Formula & Symmetry & Case & Method & Remark & Result & lab value \\
\hline
AuInSe2 & I4/mcm & - & LDA & doubtful & DOS near EF (about ±0.2 eV) 0.267 states/eV per atom & - \\
ZrNb3C4 & R-3m & -1% (0001) biaxial strain & CHGNet 0.3.0 (machine-learned potential) & - & energy difference ΔE with respect to the unstrained lattice 2.460 meV atom⁻¹; mean in-plane normal stress in the tension-positive convention -3.418 GPa & - \\
ZrSnO4 & P-4m2 & - & LDA & doubtful: it includes the strain energy of another functional's geometry & ΔEf -2.90 eV per atom & - \\
RuRhCo2 & P3m1 & -0.75% biaxial strain in the (0001) plane & LDA & - & cell volume per atom 11.7 Å³ per atom & - \\
NaZn2Al2 & I4/mmm & - & PBEsol & without LO-TO splitting & top zone-centre optical mode 379 1/cm & - \\
SnLaSbTe4 & - & ultrathin sheet & PBE & - & nearest-neighbor distance averaged over all atoms 3.121 Å; distance between the outermost atomic planes 11.13 Å; lattice constant a 4.494 Å; average distance from the La site to its 6 nearest neighbors 3.234 Å & - \\
hcp Ag & P63/mmc & - & PET-MAD-S 1.6 (machine-learned potential) & - & cell volume per atom 17.5 Å³ per atom & volume 17.81 Å³/atom (diffraction) \\
HgZnSe2 & P3m1 & - & r²SCAN & without LO-TO splitting & top zone-centre optical mode 208 1/cm & - \\
In2AlAs3 & P3m1 & constrained to the In2AlP3 lattice & PBEsol & without LO-TO splitting & top zone-centre optical mode 391 1/cm & - \\
BaRh2P2 & I4/mmm & - & revPBE & - & cell volume per atom 20.5 Å³ per atom & - \\
La2IrIn8 & P4/mmm & +2.4% biaxial strain in the (001) plane & r²SCAN & - & cell volume per atom 26.1 Å³ per atom & unstrained La2IrIn8 (P4/mmm): volume 24.79 Å³/atom (293 K, diffraction) \\
BP & F-43m & constrained to the BAs lattice & PW91 & - & theoretical electronic band gap 1.46 eV & unstrained BP (adamantine, F-43m): band gap 2.0 eV (300 K) \\
Mg4Ir10CoNiB4 & P4/m & -3.6% (001) biaxial strain & PBEsol & - & total magnetic moment per atom 0.09 μB/atom & - \\
zincblende ScN & - & - & WC & - & cell volume per atom 14.2 Å³ per atom & ScN (Fm-3m): volume 11.39 Å³/atom (diffraction) \\
CO2 & P6_222 & - & PBE & doubtful & reciprocal of the direction-averaged inverse hole effective mass 1.821 m_e & - \\
InGa4As4Sb & R3m & - & MACE-MPA-0 (machine-learned potential) & - & cell volume per atom 26.1 Å³ per atom & - \\
NbMo2CN2 & P3m1 & - & SevenNet-0 (machine-learned potential) & - & incompressibility 306 GPa & - \\
GaAlAsSb & P3m1 & - & SevenNet-0+D3(BJ) (machine-learned potential) & - & ΔEf -0.22 eV per atom & - \\
Na2H6SeSO10 & P1 & - & PBEsol & - & cell volume per atom 11.2 Å³ per atom & - \\
Pt3AlPb2I2 & Imm2 & - & rev-vdW-DF2 & - & ΔEf -0.23 eV per atom & - \\
Nb6WC2N5 & P3m1 & +0.5% biaxial strain in the (0001) plane & LAK & - & DOS near EF (about ±0.4 eV) 0.273 states/eV per atom & - \\
In2Ga3TlSb6 & Pmm2 & - & PBEsol & - & cell volume per atom 31.8 Å³ per atom & - \\
Mo2SSe2Te & P3m1 & under 6 GPa pressure & PBE+D3(BJ) & - & ΔV/V0 -8.127 % & - \\
Au5Cu3Sn8 & C2/m & +0.75% biaxial strain in the (001) plane & r²SCAN & - & distance from Cu to its farthest first-shell neighbor 2.796 Å; lattice strain Δd/d0 of the (001) planes -0.807 % & - \\
SnCu & R-3m & - & r²SCAN & - & DOS near EF (about ±0.2 eV) 0.327 states/eV per atom & - \\
Pb3Mg3S2Se4 & P4mm & - & PET-OMat-S (machine-learned potential) & - & ΔEf -0.82 eV per atom & - \\
beta-FeB & Pnma & +2.4% (001) biaxial strain & LDA & - & total magnetic moment per atom 0.56 μB/atom & unstrained FeB (Pnma): saturation moment per atom 0.56 μB (extrapolated to 0 K) \\
Ga3Al3P4As2 & Pmm2 & -1% uniaxial strain along [010] & GFN1-xTB (tight binding) & - & cell volume per atom 22.0 Å³ per atom & - \\
Ag2Nb3S6Te & Amm2 & -3% biaxial strain in the (001) plane & PET-OMAD-S (machine-learned potential) & - & energy difference ΔE with respect to the unstrained lattice 22.24 meV atom⁻¹; mean in-plane normal stress in the tension-positive convention -6.559 GPa & - \\
AlIn2Ga3N6 & Cm & +1% axial strain in the [100] direction & PBE & - & lattice constant a 5.810 Å; lattice parameter b 9.938 Å; c 5.396 Å; crystallographic density Dx 5.860 g/cm³; nearest-neighbor distance averaged over all atoms 1.970 Å; shortest Ga–X distance (X in the first shell) 1.933 Å & - \\
Mo2Ti2Si3Ge & Pm & -1% (001) biaxial strain & PBEsol & - & DOS near EF (about ±0.2 eV) 0.448 states/eV per atom; energy difference ΔE with respect to the unstrained lattice 1.786 meV atom⁻¹; mean in-plane normal stress in the tension-positive convention -2.098 GPa & - \\
rock-salt YS & Fm-3m & - & PBE & - & DOS(EF) 0.474 states/eV per atom; average vF 8.434 10⁵ m/s & - \\